We ran PBE+D3(BJ) on Bi3SbSeTe5 (space group Pm, monoclinic) ([100] axis strained uniaxially by -2.4%) and found that its V/N is 32 Å³ per atom. We ran GFN1-xTB (tight binding) on B2NP (space group R3m, rhombohedral) ([0001] axis strained uniaxially by +2.4%) and found that its V/N is 9 Å³ per atom. We ran AM05 on WC-type VN and found that its V/N is 8 Å³ per atom. Experimentally, VN (Fm-3m) has a volume of 8.82 Å³/atom (293 K, diffraction). When YBiV2O8 (space group I-4m2, tetragonal) ((110) plane strained biaxially by -3%) is calculated with CHGNet 0.3.0 (machine-learned potential), the V/N is 14 Å³ per atom. We ran rev-vdW-DF2 on SnTe (space group Cmcm) (-1.5% uniaxial strain along [100]) and found that its V/N is 32 Å³ per atom. Experiment gives unstrained SnTe (Fm-3m) a volume of 31.11 Å³/atom (diffraction). We ran DFT (PBEsol) on LaTaO4 (space group I-4m2, tetragonal) and found that its V/N is 16 Å³ per atom. Experimentally, LaTaO4 (Cmc21) has a volume of 13.61 Å³/atom (diffraction). We ran MACE-MPA-0 (machine-learned potential) on SrPbO2 (space group P4/mmm) and found that its V/N is 18 Å³ per atom. When rock-salt AlAs (space group Fm-3m, cubic) ((001) plane strained biaxially by -3%) is calculated with GFN1-xTB (tight binding), the V/N is 16 Å³ per atom. As measured, unstrained AlAs (F-43m) has a volume of 22.67 Å³/atom (diffraction). We ran MACE-MPA-0 (machine-learned potential) on Ga8PAs7 (space group Cm) and found that its V/N is 23 Å³ per atom. When ZrSe3 (space group P21/m, monoclinic) ([100] axis strained uniaxially by +0.75%) is calculated with rev-vdW-DF2, the V/N is 24 Å³ per atom. Experimentally, unstrained ZrSe3 (P21/m) has a volume of 23.74 Å³/atom (diffraction). We ran DFT (PBEsol) on SnWO5 (space group Cm, monoclinic) and found that its V/N is 13 Å³ per atom. When CdZn5S6 (space group P3m1, trigonal) ((0001) plane strained biaxially by +1%) is calculated with DFT (PBE), the V/N is 21 Å³ per atom. When MnSbO3 (space group P4mm, tetragonal) is calculated with rev-vdW-DF2, the V/N is 12 Å³ per atom. We ran DFT (PBE) on KNaPb7 (space group P3m1, trigonal) and found that its V/N is 36 Å³ per atom. We ran DFT (PBEsol) on Sr2TiNbO6 (space group P4/mmm, tetragonal) and found that its V/N is 12 Å³ per atom. We ran LAK on B2 AgZn and found that its V/N is 17 Å³ per atom. Experiment gives it a volume of 15.72 Å³/atom (diffraction).